{"formula": "ThNi2Zn9", "sg": "I4_1/amd", "case": "(210) slab", "xc": "the study of adsorption in HSE06 (starting from r²SCAN's structures)", "OH adsorption energy (HSE06) [eV]": -1.67, "HSE06 adsorption energy of Cl [eV]": -2.33, "HSE06 adsorption energy difference E_ads(Cl) − E_ads(OH) [eV]": -0.655}
{"formula": "Y3Ni4Ga4", "sg": "Immm", "xc": "DFT-r2SCAN", "theoretical density [g/cc]": 6.73, "E_compound − E_competing phases [meV per atom]": 44, "E_coh [eV per atom]": 4.45, "total DOS at the Fermi energy [per eV per atom]": 0.60}
{"formula": "Bi(TeO3)I", "sg": "P2_1/c", "case": "(100) slab", "xc": "HSE06, as a correction to r²SCAN+rVV10", "HSE06 ionisation potential (IP) [eV]": 6.77, "depth of the HSE06 conduction band edge below the vacuum level at the most stable surface [eV]": 3.40}
{"formula": "In5Sn2Bi5", "sg": "C2/m", "case": "(20-1) slab", "xc": "r²SCAN+rVV10", "surface formation energy [J m⁻²]": 0.39}
{"formula": "PbIn2S4", "sg": "Pnma", "case": "(301) slab", "xc": "r²SCAN+rVV10", "surface formation energy [J m⁻²]": 0.63}
{"formula": "GdThTe6", "sg": "Pm", "xc": "r²SCAN+rVV10", "G [GPa]": 8, "Young modulus [GPa]": 22}
{"formula": "MgBe2Se3", "sg": "Cc", "case": "(33-1) slab", "xc": "band alignment in G0W0 (on r²SCAN's bands)", "ionization energy (G0W0) [eV]": 7.39, "E_vac − E_CBM (G0W0, most stable face) [eV]": 3.00}
{"formula": "ScHf4N4", "sg": "I4/m", "case": "dilute Co dopant", "xc": "DFT-r2SCAN", "cobalt heat of solution [eV]": 1.98, "ΔH_sol(Co) at saturation [eV]": 2.45, "change in supercell volume due to one Co atom [Å³]": -3.6}
{"formula": "Sr2Ag6In", "sg": "P-3m1", "case": "neutral Sr vacancy, Sr-rich", "xc": "DFT-r2SCAN", "ΔEf [eV]": 2.42}
{"formula": "ordered LaIr3Ga1.875Al0.125", "sg": "Cmm2", "case": "(001) slab", "xc": "DFT-r2SCAN", "surface formation energy [J m⁻²]": 1.82}
{"formula": "Ba2Zn4Sn3Si", "sg": "P4mm", "xc": "DFT-r2SCAN", "atomic volume [Å^3/atom]": 24.6}
{"formula": "GaHf6N3", "sg": "P2_1/m", "case": "(20-1) slab", "xc": "DFT (LDA)", "work function φ [eV]": 4.34}
{"formula": "Sc6Pt5Ag", "sg": "Immm", "case": "(100) slab", "xc": "DFT-r2SCAN", "surface formation energy [J m⁻²]": 1.25}
{"formula": "Ta48S24Cl", "sg": "P-1", "case": "no spin", "xc": "DFT-r2SCAN", "theoretical density [g/cc]": 12.16, "E_coh [eV per atom]": 6.86, "total DOS at the Fermi energy [per eV per atom]": 0.318}
{"formula": "Ta11WSi24", "sg": "C2", "case": "(22-1) surface", "xc": "DFT-r2SCAN", "surface formation energy [J m⁻²]": 2.28}
{"formula": "lanarkite-type Pb2MoO5", "xc": "HSEsol", "formation energy per atom [eV per atom]": -1.62, "measured": "formation enthalpy -1274 kJ/mol, or -1.651 eV/atom (298.15 K, solution calorimetry)"}
{"formula": "ordered ZnGeSb0.5As1.5", "sg": "C2", "xc": "r²SCAN+rVV10", "theoretical VBM–CBM gap [eV]": 0.42}
{"formula": "NaLuCl4", "sg": "Pbcn", "xc": "DFT-r2SCAN", "theoretical density [g/cc]": 3.49, "E_compound − E_competing phases [meV per atom]": 1, "E_coh [eV per atom]": 4.18}
{"formula": "Th2Cu2In", "sg": "Cmmm", "xc": "DFT-PBEsol", "theoretical density [g/cc]": 10.60, "E_compound − E_competing phases [meV per atom]": -28, "total DOS at the Fermi energy [per eV per atom]": 0.89}
{"formula": "LaWBO6", "sg": "P21", "xc": "an optimally tuned hybrid with spin-orbit coupling", "theoretical VBM–CBM gap [eV]": 6.19}
{"formula": "Sr3Mg8Mn(PO4)8", "sg": "P-3", "xc": "PBE0", "theoretical minimum direct band gap [eV]": 6.16, "theoretical density [g/cc]": 3.01, "E_compound − E_competing phases [meV per atom]": 13}
{"formula": "Y3BiO6", "sg": "R-3", "xc": "DFT-HSE06", "magnetization M [Bohr magnetons per atom]": 0.00}
{"formula": "Hf3Pd3Al2", "sg": "Cmcm", "xc": "DFT-r2SCAN", "magnetization M [Bohr magnetons per atom]": 0.00}
{"formula": "Tl2Mn3F8", "sg": "C2/m", "xc": "r²SCAN+U+rVV10", "atomic volume [Å^3/atom]": 17.3}
{"formula": "Pt4B3", "sg": "C2/c", "case": "(10-1) slab", "xc": "DFT-r2SCAN", "surface formation energy [J m⁻²]": 0.92}
{"formula": "RbGe3NbO9", "sg": "P-6c2", "case": "(21-30) slab", "xc": "DFT-r2SCAN", "remark": "may be polar", "surface formation energy [J m⁻²]": 1.11}
{"formula": "K2NiF4-type Ba2SnO4", "xc": "DFT-HSE06", "theoretical minimum direct band gap [eV]": 4.82, "theoretical band gap including spin-orbit coupling [eV]": 4.46}
{"formula": "La3Ni3Bi", "sg": "Cmcm", "xc": "r²SCAN+rVV10", "G [GPa]": 17, "Young modulus [GPa]": 48}
{"formula": "Sr7Hf(BO3)6", "sg": "R-3", "xc": "DFT-HSE06", "magnetization M [Bohr magnetons per atom]": 0.00}
{"formula": "CsCd4As3", "sg": "P4/mmm", "xc": "r²SCAN+rVV10", "theoretical density [g/cc]": 6.14, "E_compound − E_competing phases [meV per atom]": -12, "E_coh [eV per atom]": 2.27}
{"formula": "KAc5Se8", "sg": "I-4", "xc": "r²SCAN+rVV10", "formation energy per atom [eV per atom]": -2.33}
{"formula": "ordered Ga0.5Al0.5N", "sg": "P3m1", "xc": "a search for hops corrected in HSE06 (with a learned potential, which alone relaxed some or all structures)", "copper interstitial migration energy along the most favorable pathway (HSE06) [eV]": 0.778}